Simulation summary

At the HSE level, K2NiF2Br2 (C2/m) (remark: doubtful: two programs disagree under PBEsol) shows a unit-cell parameter b of 3.938 angstrom. According to r²SCAN, Ni2Pd7 (Fmmm) (remark: doubtful: two programs disagree under PBEsol) has a unit-cell parameter b of 11.31 angstrom. According to HSE06+D3, PNO$_{2}$F$_{6}$ (Cmmm) (remark: doubtful: two programs disagree under rVV10) has a unit-cell parameter b of 7.125 angstrom. At the GGA-PBEsol level, ordered Na$_{0.75}$Li$_{0.25}$HS (P1) (remark: doubtful) shows a unit-cell parameter b of 5.852 angstrom and a unit cell dimension c of 7.924 angstrom. At the r²SCAN level, Co4CuAgAl2 (Cmmm) (+1.5% biaxial strain in the (001) plane) (remark: doubtful: two programs disagree under PBEsol) shows a unit-cell parameter b of 7.301 angstrom. According to GGA-PBEsol, Ge2SeS2 (Cc) has a unit-cell parameter b of 15.16 angstrom, a unit cell dimension c of 6.042 angstrom, a crystallographic density D$_{x}$ of 3.253 g cm⁻³, an average nearest-neighbor distance of 2.285 angstrom and a lattice parameter β (conventional cell) of 117.5 °. At the rVV10 level, Re$_{3}$S$_{5}$Te (Cm) (remark: doubtful) shows a unit-cell parameter b of 9.711 angstrom. At the r²SCAN+D3(BJ) level, CO$_{2}$ (Pnma) (at 3 GPa) shows a unit-cell parameter b of 4.801 angstrom, a unit cell dimension c of 3.425 angstrom, a crystallographic density D$_{x}$ of 2.076 g cm⁻³, an average nearest-neighbor distance of 1.159 angstrom, a shortest bond length from O to its first coordination sphere of 1.159 angstrom and a maximum first-shell O–neighbour separation r$_{max}$ of 1.159 angstrom. In the lab, CO2 (solid, Pa-3) at ambient pressure shows a density of 1.6 g/cm³. At the r²SCAN+D3(BJ) level, P$_{2}$S (C2/m) shows a unit-cell parameter b of 3.175 angstrom, a crystallographic density D$_{x}$ of 2.377 g cm⁻³, an average nearest-neighbor distance of 2.178 angstrom and an average distance from S to its 2 nearest neighbors of 2.154 angstrom. According to r²SCAN, CsAuF$_{4}$ (Immm) has a unit-cell parameter b of 6.643 angstrom, a crystallographic density D$_{x}$ of 5.945 g cm⁻³ and an average distance from Cs to its 12 nearest neighbors of 3.201 angstrom. At the r²SCAN level, gamma-TeO$_{2}$ (P2$_{1}$2$_{1}$2$_{1}$) (-3.6% uniaxial strain along [100]) shows a unit-cell parameter b of 4.894 angstrom, a crystallographic density D$_{x}$ of 5.736 g cm⁻³, an average nearest-neighbor distance of 1.876 angstrom, a shortest bond length from Te to its first coordination sphere of 1.857 angstrom and an average strain perpendicular to the loading direction of 0.411 %. Experiment gives TeO2 (P212121) b = 4.881 Å (single crystal, 296 K, single-crystal X-ray diffraction, on the paper's own axes). Experiment gives unstrained TeO2 (paratellurite, P41212) a density of 6 g/cm³ (293 K).